formula  symmetry  case  functional  remark  result  experiment
hexagonal WP  P6_3mc, #186  -  PW91  -  density of states within about 0.2 eV of the Fermi energy 0.656 states/eV per atom  -
Ag2In  R-3m  -  DFT-PBE  -  density of states within about 0.2 eV of the Fermi energy 0.310 states/eV per atom; average Fermi velocity 11.53 10⁵ m/s  -
trigonal AgIn2  P-3m1, #164  -  DFT-PBE  -  density of states within about 0.2 eV of the Fermi energy 0.339 states/eV per atom; average Fermi velocity 10.49 10⁵ m/s  -
tetragonal HfNi2Si2  I4/mmm, #139  +1.6% equibiaxial strain in (001)  DFT-r2SCAN  -  density of states within about 0.2 eV of the Fermi energy 0.456 states/eV per atom; elastic strain energy 4.851 meV per atom; ⟨σ_∥⟩ (tension positive) 3.616 GPa  -
orthorhombic RuCoPdSi6  Imm2, #44  -  LAK  -  density of states within about 0.2 eV of the Fermi energy 0.177 states/eV per atom  -
rhombohedral TaTiC2  R-3m, #166  lattice parameters set to WTiC2 values  DFT-PBEsol  -  density of states within about 0.2 eV of the Fermi energy 0.290 states/eV per atom; average Fermi velocity 6.861 10⁵ m/s  -
tetragonal MnCoNi6  P4/mmm, #123  -2% uniaxial strain parallel to [110]  DFT-PBEsol  -  density of states within about 0.2 eV of the Fermi energy 1.170 states/eV per atom; spin polarization P close to the Fermi level -59.93 %; maximum atom-resolved spin moment 3.189 μB; elastic strain energy 4.119 meV per atom; uniaxial stress σ (positive in tension) -6.372 GPa  -
tetragonal NaSr2CBr  P4mm, #99  -  DFT (LDA)  -  density of states within about 0.2 eV of the Fermi energy 0.358 states/eV per atom  -
PdAuSn8  C222  -  WC  -  density of states within about 0.2 eV of the Fermi energy 0.419 states/eV per atom  -
orthorhombic HfZrTaNb2N5  Imm2, #44  +3.6% shear, axes [001] and [100]  DFT-r2SCAN  -  density of states within about 0.2 eV of the Fermi energy 0.362 states/eV per atom; elastic strain energy 9.559 meV per atom; shear stress 7.653 GPa  -
δ′-NbN  P6_3/mmc, #194  +0.8% uniaxial strain parallel to [0001]  DFT-PBEsol  -  density of states within about 0.2 eV of the Fermi energy 0.198 states/eV per atom; average Fermi velocity 4.606 10⁵ m/s; elastic strain energy 1.157 meV per atom; uniaxial stress σ (positive in tension) 4.619 GPa  -
monoclinic Ni4SiGe3  Pm, #6  +2% equibiaxial strain in (100)  DFT-PBE  -  density of states within about 0.2 eV of the Fermi energy 0.310 states/eV per atom; ⟨σ_∥⟩ (tension positive) 3.312 GPa  -
tetragonal Fe3Pd4Pt  I4/mmm, #139  -  DFT-PBEsol  -  density of states within about 0.2 eV of the Fermi energy 0.717 states/eV per atom; spin polarization P close to the Fermi level -58.59 %; maximum atom-resolved spin moment 3.128 μB  -
orthorhombic TaWRu2  Pmmm, #47  at 10 gigapascals  DFT (LDA)  -  density of states within about 0.2 eV of the Fermi energy 0.974 states/eV per atom; average Fermi velocity 4.590 10⁵ m/s  -
monoclinic Ni3PdGe4  Pm, #6  -  LAK  -  density of states within about 0.2 eV of the Fermi energy 0.291 states/eV per atom  -
trigonal PdTeSe  P3m1, #156  +1.5% equibiaxial strain in (0001)  rSCAN  -  density of states within about 0.2 eV of the Fermi energy 0.434 states/eV per atom  -
trigonal Ge2SiC  P3m1, #156  -  DFT (LDA)  doubtful  density of states within about 0.2 eV of the Fermi energy 0.169 states/eV per atom  -
trigonal W2Ta  P-3m1, #164  lattice parameters set to W2Mo values  DFT-r2SCAN  -  density of states within about 0.2 eV of the Fermi energy 0.397 states/eV per atom  -
Zn3FeBr8  -  sheet  DFT-r2SCAN  -  density of states within about 0.2 eV of the Fermi energy 0.437 states/eV per atom; spin polarization P close to the Fermi level -100 %; maximum atom-resolved spin moment 3.581 μB  -
rhombohedral LiBiH6  R-3, #148  -  DFT-r2SCAN  doubtful  density of states within about 0.2 eV of the Fermi energy 0.048 states/eV per atom  -
Sr2In2AlPb  P3m1  -  DFT-PBE  -  density of states within about 0.2 eV of the Fermi energy 0.545 states/eV per atom  -
orthorhombic TaNb3N4  Cmmm, #65  -  DFT-r2SCAN  -  density of states within about 0.2 eV of the Fermi energy 0.451 states/eV per atom  -
trigonal Ta6C2N  P312, #149  +1.5% (0001) biaxial strain, out-of-plane dimension fixed  DFT-r2SCAN  -  density of states within about 0.2 eV of the Fermi energy 0.319 states/eV per atom  -
trigonal CuGaS2  P3m1, #156  +2% equibiaxial strain in (10-10)  DFT-r2SCAN  doubtful: the average over energy may be far from the value at the Fermi level itself, and can even change the other way  density of states within about 0.2 eV of the Fermi energy 0.110 states/eV per atom  -
trigonal CoAgCu2Al6  P3m1, #156  -  WC  -  density of states within about 0.2 eV of the Fermi energy 0.200 states/eV per atom  -
hexagonal TaVN2  P-6m2, #187  -  DFT-PBEsol  doubtful  density of states within about 0.2 eV of the Fermi energy 0.091 states/eV per atom  -
trigonal NbWS3Se  P3m1, #156  +1% equibiaxial strain in (0001)  DFT (LDA)  -  density of states within about 0.2 eV of the Fermi energy 0.466 states/eV per atom  -
cubic Mn  Im-3m, #229  -  DFT-r2SCAN  not the ground state  density of states within about 0.2 eV of the Fermi energy 1.900 states/eV per atom; average Fermi velocity 2.425 10⁵ m/s; spin polarization P close to the Fermi level 76.53 %; elastic stiffness constant C11 102.0 GPa; elastic stiffness constant C12 357.5 GPa; elastic stiffness constant C44 141.8 GPa  -
hcp Ni  -  at 4.5 gigapascals  WC  -  density of states within about 0.2 eV of the Fermi energy 1.954 states/eV per atom; spin polarization P close to the Fermi level -82.76 %; maximum atom-resolved spin moment 0.680 μB  Ni (Fm-3m) at ambient pressure: ordered moment = 0.6 μB (for Ni, reduced to saturation at 0 K)
hexagonal ScNbSe4  P-6m2, #187  -2.4% equibiaxial strain in (0001)  PBE+D3(BJ)  -  density of states within about 0.2 eV of the Fermi energy 0.924 states/eV per atom; ⟨σ_∥⟩ (tension positive) -3.460 GPa  -
orthorhombic NiSi  Pmmn, #59  at 8 gigapascals  DFT-r2SCAN  -  density of states within about 0.2 eV of the Fermi energy 0.254 states/eV per atom; average Fermi velocity 6.062 10⁵ m/s  -
tetragonal Ni6MgAlC2  P4/mmm, #123  at 15 gigapascals  DFT-PBE  -  density of states within about 0.2 eV of the Fermi energy 0.512 states/eV per atom  -